DFT results

crystal & symmetry & case & theory & result & measured \\
\hline
MgCd$_{3}$Se$_{4}$ & #38 & [100] axis strained uniaxially by +3% & PBE & hole eff. mass (directional harmonic avg.) 0.240 mₑ; E(ε) − E(0) 3.354 meV per atom; uniaxial normal stress (compression negative) 1.250 GPa & - \\
ScAl$_{3}$B$_{2}$N$_{6}$ & #1 & - & PBEsol & volume per atom 9.2 Å³ per atom & - \\
LaScHf$_{2}$O$_{7}$ & #5 & [010] axis strained uniaxially by -0.8% & PBEsol & volume per atom 15.4 Å³ per atom & - \\
RhCu$_{3}$ & #65 & biaxially strained by -1.5% in the (001) plane & r²SCAN & near-Fermi-level density of states (DOS, window half-width ≈ 0.2 eV) 0.665 states/eV per atom; avg. Fermi velocity v$_{F}$ 4.185 10⁵ m/s & - \\
CdZnSSe & #25 & biaxially strained by -0.8% in the (001) plane & HSE06@PBE & calculated energy band gap 1.75 eV & Cd0.5Zn0.5S0.5Se0.5 (wurtzite, P63mc): band gap = 2.45 eV (film, 300 K, optical transmission) \\
PbBi$_{2}$HfO$_{6}$ & #25 & - & r²SCAN & volume per atom 17.3 Å³ per atom & - \\
YPdCd & #216 & - & LDA & volume per atom 22.6 Å³ per atom & - \\
wurtzite aluminum antimonide & - & - & PBEsol & softest optical mode frequency at q = 0 (negative if unstable) 44.36 cm⁻¹ & - \\